Simulation summary

With DFT-PBEsol, we obtain for N1 Zr6 (P-31m) an electronic density of states near the Fermi level (within about 0.2 eV) of 0.906 states/eV per atom.
With DFT-r2SCAN, we obtain for thortveitite-type zinc pyrovanadate (shear strain of +3.6% between the [010] and [100] directions) (remark: doubtful) a directionally averaged hole effective mass (harmonic mean) of 2.381 m_e.
With DFT-PBEsol, we obtain for Nb1 O5 V1 (Cc) (uniaxial strain ∥ [010]: +1%) an average volume per atom of 11.2 A^3/atom.
Calculations on 1T-tin diselenide (P-3m1) with rVV10 yield an average volume per atom of 27.0 A^3/atom. Experiment gives it a volume of 25.64 Å³/atom (diffraction).